Q: What does SCAN+rVV10 give for orthorhombic CrC (Cmcm)?
A: The N(E) within ~0.2 eV of EF is 0.549 states/eV per atom and the Fermi-surface average of vF is 3.815 10⁵ m/s.

Q: What does HSE06+D3 give for tetragonal SiBr4 (I-42m)?
A: The theoretical minimum direct band gap is 5.762 eV.

Task: estimate the r²SCAN+D3(BJ)-ATM result for Sc4La3BiO12 (P1) (-1% biaxial strain in the (001) plane).
Answer: average high-frequency dielectric constant 4.888 and zero-frequency electronic refractive index (directional average) 2.211

Task: estimate the vdW-DF3-opt1 result for orthorhombic ZnCdMg2Te3Se (Pmm2).
Answer: electron effective mass m* 0.13 m_0

Task: estimate the DFT-LDA result for rhombohedral BiBaO3.
Answer: cell volume per atom 16.1 Å³/atom
As measured, it has a volume of 16.52 Å³/atom (diffraction).

Q: What does HSE03 give for MgMnCo2 (P4/mmm) (-2.25% biaxial strain in the (001) plane) (remark: doubtful: it relaxed to a cell whose proportions differ from the given one's by over 8%)?
A: The theoretical energy band gap is 0.00 eV.

Q: What does HSE06+BSE give for monoclinic Zn3MgS2Se2 (Pm)?
A: The refractive index n at 589 nm with electron-hole interaction is 2.612.

Task: estimate the PET-OMat-S+D3(BJ) (machine-learned potential) result for In3AlP3Sb (Pmm2).
Answer: wavenumber of the lowest-lying optical phonon at the Brillouin zone centre (negative if imaginary) 57.87 1/cm

Q: What does optB86b-vdW give for RhAuAg4 (Pmmm)?
A: The net spin moment is 0.07 μB per atom.

Task: estimate the HSEsol result for trigonal Pt2LaMgP2 (P-3m1).
Answer: wavenumber of the lowest-lying optical phonon at the Brillouin zone centre (negative if imaginary) -28.20 1/cm

Q: What does PET-OMAD-S (machine-learned potential) give for rhombohedral AlScN2 (R3m)?
A: The average κL at room temperature is 84.50 W/(m K), the 300 K lattice thermal conductivity (LTC) transverse to the c axis is 98.19 W/(m K), the lattice thermal conductivity parallel to c (300 K) is 57.13 W/(m K) and the average κL at room temperature (isotopically pure) is 84.57 W/(m K).

Task: estimate the HSE result for Cd2NF (I41/amd).
Answer: N(E) within ~0.2 eV of EF 0.046 states/eV per atom

Task: estimate the r²SCAN result for Cr8Al3B (P422) (on the lattice of W8Al3B).
Answer: wavenumber of the lowest-lying optical phonon at the Brillouin zone centre (negative if imaginary) 76.37 1/cm

Q: What does GGA-PBEsol give for trigonal MnLaSbO6 (P312)?
A: The bulk elastic modulus is 148 GPa.

Task: estimate the B1WC result for LiLaS2 (I41/amd).
Answer: theoretical minimum direct band gap 3.259 eV

Q: What does r²SCAN give for Mg3CdZn4Se8 (P3m1)?
A: The density is 4.518 g/cm^3, the average nearest-neighbour interatomic distance is 2.493 Å, the lattice parameter a is 4.114 Å, the lattice parameter c is 27.05 Å and the mean distance d_avg of the 4 nearest atoms from the Se site is 2.526 Å.

Q: What does PET-MAD-S 1.6 (machine-learned potential) give for rhombohedral In5N3P2 (R3m)?
A: The G_VRH is 40.15 GPa, the isotropic Young's modulus in the Voigt–Reuss–Hill (VRH) scheme is 105.9 GPa, the elastic constant C11 is 157.4 GPa, the elastic constant C12 is 64.60 GPa, the elastic constant C13 is 60.44 GPa and the elastic constant C33 is 191.2 GPa.

Q: What does HSE give for tetragonal CuPtAg (P4/nmm)?
A: The wavenumber of the lowest-lying optical phonon at the Brillouin zone centre (negative if imaginary) is 61.48 1/cm.

Q: What does HSE give for anti-ThCr2Si2-type BiGd2O2?
A: The theoretical energy band gap is 0.00 eV.

Task: estimate the PET-OMAD-S (machine-learned potential) result for orthorhombic GaInSb2 (Pmm2).
Answer: formation energy from the elements 0.03 eV atom⁻¹

Task: estimate the r²SCAN result for monoclinic K2HOCl (P21/m) (uniaxially strained by +2% along [001]).
Answer: longest Cl–neighbour distance in the first coordination sphere 3.641 Å and average transverse strain -0.513 %

Q: What does LC-ωPBE give for trigonal AlScYN3 (P3m1) (uniaxially strained by +2.4% along [1-100])?
A: The theoretical minimum direct band gap is 7.685 eV.

Task: estimate the r²SCAN result for trigonal BiMgRbCl6 (P312).
Answer: formation energy from the elements -1.77 eV atom⁻¹

Q: What does SevenNet-l3i5 (machine-learned potential) give for rhombohedral YTi2S (R3m)?
A: The formation energy from the elements is -0.71 eV atom⁻¹.